| Crystal | Space group | System | Method | Remark | Result | measured |
|---|---|---|---|---|---|---|
| Chevrel-phase UMo$_{6}$S$_{8}$ | - | +3% biaxial strain parallel to (10-10) | GGA-PBEsol | - | V/N 17.7 Å^3/atom | - |
| Au7Al3 | C2/m | - | MACE-MPA-0 (machine-learned potential) | without LO-TO splitting | highest optical phonon frequency at Γ 266 cm⁻¹ | - |
| NaAuC2 | P4/mmm | +2% biaxial strain in the (001) plane, other dimensions held | r²SCAN | - | calculated electronic band gap 1.46 eV | - |
| Pb$_{5}$STe$_{4}$ | Imm2 | - | B3LYP | - | calculated lowest direct bandgap 1.553 eV | - |
| MgO | Fm-3m | - | PET-OMat-S (machine-learned potential) | - | G$_{VRH}$ 116.5 GPa; Young's modulus (Voigt–Reuss–Hill average) 278.7 GPa; c$_{11}$ 271.5 GPa; c$_{12}$ 93.16 GPa; c$_{44}$ 139.4 GPa; ν$_{VRH}$ 0.196 | shear modulus = 130 GPa (rock salt, 293 K), Young's modulus = 310 GPa (at room temperature, on a single crystal), C11 = 289.2 GPa (single crystal, 298 K), C12 = 95.1 GPa (rock salt, single crystal, 300 K, Brillouin light scattering with XRD), C44 = 148 GPa (single crystal, 298 K, adiabatic), Poisson's ratio = 0.18 (rock salt, 293 K) |
| BaBi2S6 | P-31m | - | SCAN | - | calculated electronic band gap 0.33 eV | - |
| Ca$_{3}$SiO | Pnma | at 3 GPa | evGW0@r²SCAN | - | calculated lowest direct bandgap 0.812 eV | Ca3SiO (Pnma) at ambient pressure: band gap = 0.87 eV (powder, diffuse reflectance) |
| La$_{3}$Au$_{3}$AsP$_{2}$H$_{3}$ | R3 | - | TASK | - | calculated lowest direct bandgap 1.046 eV | - |
| PdAg | P2$_{1}$/m | - | MACE-MPA-0 (machine-learned potential) | - | V/N 16.8 Å^3/atom | - |
| Pd$_{3}$Hg$_{4}$ | Immm | - | MACE-MPA-0 (machine-learned potential) | - | incompressibility 84 GPa | - |
| La$_{2}$NiTiO$_{6}$ | R-3 | - | r²SCAN+rVV10 | not the ground state | maximum local spin moment 1.663 Bohr magnetons | La2NiTiO6 (P21/c): ordered moment = 2.05 μB (for Ni, 1.5 K, neutron powder diffraction) |
| SrCu$_{6}$F$_{8}$ | R-3 | (0001) plane strained biaxially by +2.25%, remaining dimensions unchanged | GGA-PBEsol | doubtful: the gap is so narrow that the bands may be inverted | effective mass of electrons 1.05 m_0 | - |